Calculated properties

Within HSE06, an In-on-Si substitution in strontium oxyorthosilicate (space group P4/ncc) (1 in every 4 substituted) (remark: doubtful: the cell isn't fully relaxed) is found to have a calculated largest gap near E_F of 4.393 eV, a calculated gap between the highest occupied and lowest unoccupied levels of 0.000 eV, a total spin moment per cell of 1 μ_B and a largest local magnetic moment (spin contribution) of 0.384 μ_B.

Within B3LYP, a Cs-on-K substitution (next to 7 K and 4 P) in K₅AuP₂ (space group P6₃/mmc) (1 in every 30 substituted) is found to have a calculated largest gap near E_F of 1.541 eV and a calculated gap between the highest occupied and lowest unoccupied levels of 1.541 eV.

A neutral missing Mg atom in ordered LiMg₀.₅Zn₀.₅N (space group R3m) (supercell size: 24 atoms) was studied in HSE06, where its calculated largest gap near E_F equals 2.540 eV and its calculated gap between the highest occupied and lowest unoccupied levels equals 0.000 eV.

Within r2SCAN+D3(BJ), In₃Ga₄As₇ (space group R3) is found to have a calculated largest gap near E_F of 0.522 eV and a calculated gap between the highest occupied and lowest unoccupied levels of 0.522 eV.

Within HISS, SrLa₂RuO₆ (space group R-3) is found to have a calculated largest gap near E_F of 3.241 eV, a calculated gap between the highest occupied and lowest unoccupied levels of 3.241 eV and a largest local magnetic moment (spin contribution) of 1.457 μ_B.

A neutral missing W atom in WSSe (space group Pnma) (supercell size: 24 atoms) was studied in DD-r2SCANH (remark: doubtful: the k-mesh, or the interpolation on it, may be too coarse), where its calculated largest gap near E_F equals 0.289 eV and its calculated gap between the highest occupied and lowest unoccupied levels equals 0.289 eV. In the lab, WSSe (P3m1) shows an optical gap of 1.84 eV (film, 1 layer, photoluminescence band centre).

Within HSE06, Rb₂CdPb (space group Cmcm) is found to have a calculated largest gap near E_F of 0.445 eV and a calculated gap between the highest occupied and lowest unoccupied levels of 0.445 eV.

Within DD-r2SCANH, SrSbO₂Cl (space group Cmcm) is found to have a calculated largest gap near E_F of 5.132 eV and a calculated gap between the highest occupied and lowest unoccupied levels of 5.132 eV.

A Mg-on-Ti substitution in LN-type zinc metatitanate (with 25% magnesium) was studied in SCAN0, where its calculated largest gap near E_F equals 3.102 eV, its total spin moment per cell equals 2 μ_B and its largest local magnetic moment (spin contribution) equals 0.489 μ_B. In experiments on undoped ZnTiO3 (R-3), the band gap is 3.1 eV.

An Au-on-Zn substitution in ordered Mg₀.₂₅Hg₀.₅Zn₀.₂₅S (space group R3m) (1 in every 4 substituted) was studied in HISS, where its calculated largest gap near E_F equals 0.874 eV, its calculated gap between the highest occupied and lowest unoccupied levels equals 0.459 eV and its largest local magnetic moment (spin contribution) equals 0.340 μ_B.

Within MS0, an Ag-on-Bi substitution in Bi₂Si₃O₉ (space group P6₃/m) (1 in every 4 substituted) is found to have a calculated largest gap near E_F of 3.314 eV and a calculated gap between the highest occupied and lowest unoccupied levels of 0.706 eV.

W substituting for Cd in CdIn2O4 (space group I41/amd) (1 in 4) was studied in revPBE0 (remark: doubtful: the moment doesn't fit the electron count, so bands are partly filled on this k-mesh), where its calculated largest gap near E_F equals 2.000 eV, its calculated gap between the highest occupied and lowest unoccupied levels equals 0.000 eV, its total spin moment per cell equals 2.25 μ_B and its largest local magnetic moment (spin contribution) equals 1.056 μ_B.

Within PBEsol, ordered Cd₀.₄Hg₀.₄Zn₀.₂S (space group I-4m2) is found to have a calculated largest gap near E_F of 0.443 eV and a calculated gap between the highest occupied and lowest unoccupied levels of 0.443 eV.

A Cl-on-Te substitution in ordered CdSe₀.₅Te₀.₅ (space group P3m1) (1 in every 9 substituted) was studied in HSE06, where its calculated largest gap near E_F equals 1.070 eV and its calculated gap between the highest occupied and lowest unoccupied levels equals 0.000 eV.

A Ni-on-Li substitution (site 2 of 2) in Cs₂Li₃GaO₄ (space group Ibam) (1 in every 12 substituted) was studied in evGW0@r2SCAN, where its calculated largest gap near E_F equals 2.555 eV and its calculated gap between the highest occupied and lowest unoccupied levels equals 2.555 eV.

Within HSE06, a Cs-on-Rb substitution in RbMg₄Bi₃ (space group P4/mmm) (1 in every 4 substituted) is found to have a calculated largest gap near E_F of 1.048 eV and a calculated gap between the highest occupied and lowest unoccupied levels of 1.048 eV.

Cd5Hg2Se7 (space group P1) was studied in SCAN0, where its calculated largest gap near E_F equals 1.651 eV and its calculated gap between the highest occupied and lowest unoccupied levels equals 1.651 eV.

Within HSE06, a Si-on-As substitution (next to 3 Al and 1 Ga) in ordered Ga₀.₂Al₀.₈P₀.₂As₀.₈ (space group Cm) (1 in every 20 substituted) is found to have a calculated largest gap near E_F of 1.798 eV and a calculated gap between the highest occupied and lowest unoccupied levels of 0.000 eV.

A Bi-on-Cu substitution in 3R delafossite YCuO₂ (1 in every 13 substituted) was studied in HSE06, where its calculated largest gap near E_F equals 1.448 eV, its calculated gap between the highest occupied and lowest unoccupied levels equals 1.375 eV and its total spin moment per cell equals 2 μ_B. As measured, undoped YCuO2 (phase not stated) has an optical gap of 3.5 eV.

Within HSE06, trirutile MgBi₂O₆ is found to have a calculated largest gap near E_F of 0.986 eV and a calculated gap between the highest occupied and lowest unoccupied levels of 0.986 eV. Measurements on it find an optical gap of 1.8 eV (at an unstated temperature, on a degenerate n-type polycrystal).

Within HSE06, a Rh-on-Si substitution in tetragonal silicon(IV) sulfide (1 in every 8 substituted) is found to have a calculated largest gap near E_F of 1.615 eV, a total spin moment per cell of 1 μ_B and a largest local magnetic moment (spin contribution) of 0.498 μ_B.

Within HSE06, a Pb-on-Sn substitution in ordered Sn₀.₂₅Ge₀.₇₅Se₀.₂₅Te₀.₇₅ (space group Pm) (1 in every 4 substituted) is found to have a calculated largest gap near E_F of 0.729 eV and a calculated gap between the highest occupied and lowest unoccupied levels of 0.729 eV.

Within DD-PBE0, an Ir-on-Ge substitution in Bi₂Ge₃O₉ (space group P6₃/m) (1 in every 6 substituted) is found to have a calculated largest gap near E_F of 3.415 eV, a calculated gap between the highest occupied and lowest unoccupied levels of 3.415 eV, a total spin moment per cell of 1 μ_B and a largest local magnetic moment (spin contribution) of 0.468 μ_B.

Within r2SCAN0, a neutral Zn self-interstitial in KZnB₃O₆ (space group P-1) (supercell size: 44 atoms) is found to have a calculated largest gap near E_F of 4.470 eV and a calculated gap between the highest occupied and lowest unoccupied levels of 4.470 eV.

K substituting for Cs (8-fold site) in Cs3MnH5 (space group I4/mcm) (1 in 12) was studied in B3PW91, where its calculated largest gap near E_F equals 3.648 eV, its calculated gap between the highest occupied and lowest unoccupied levels equals 3.648 eV, its total spin moment per cell equals 20 μ_B and its largest local magnetic moment (spin contribution) equals 4.384 μ_B.

A Sc-on-Ga substitution in chalcopyrite copper gallium ditelluride (1 in every 8 substituted) was studied in HSE06, where its calculated largest gap near E_F equals 1.425 eV and its calculated gap between the highest occupied and lowest unoccupied levels equals 1.425 eV. Experimentally, undoped CuGaTe2 (chalcopyrite, I-42d) has a band gap of 1.2 eV (300 K).

Within PBEsol, a Ga-on-Ag substitution in Ag₂CdGeS₄ (space group Pmn2₁) (1 in every 8 substituted) is found to have a calculated largest gap near E_F of 0.776 eV and a calculated gap between the highest occupied and lowest unoccupied levels of 0.776 eV. Measurements on undoped Ag2CdGeS4 (Pna21) find a band gap of 2.32 eV (UV/vis/NIR diffuse reflectance).

Ti2Pt2GaSb (space group I-42d) was studied in vdW-DF3-opt2, where its calculated largest gap near E_F equals 0.746 eV and its calculated gap between the highest occupied and lowest unoccupied levels equals 0.746 eV.

A neutral Ga interstitial in GaAlAs2 (space group Pm) (48-atom cell) was studied in HSE06, where its calculated largest gap near E_F equals 1.496 eV and its calculated gap between the highest occupied and lowest unoccupied levels equals 0.000 eV.

Within SCAN, stannite-type copper zinc tin selenide is found to have a calculated largest gap near E_F of 0.310 eV and a calculated gap between the highest occupied and lowest unoccupied levels of 0.000 eV. As measured, Cu2ZnSnSe4 (I-4) has a band gap of 1.0 eV (direct).

A Br-on-Se substitution in Ga₂Se₂Te (space group I4₁md) (1 in every 16 substituted) was studied in HSE06, where its calculated largest gap near E_F equals 2.470 eV and its calculated gap between the highest occupied and lowest unoccupied levels equals 0.000 eV.

Within N12, ordered Mg₀.₄Hg₀.₂Zn₀.₄Se (space group I-4m2) is found to have a calculated largest gap near E_F of 0.993 eV and a calculated gap between the highest occupied and lowest unoccupied levels of 0.993 eV.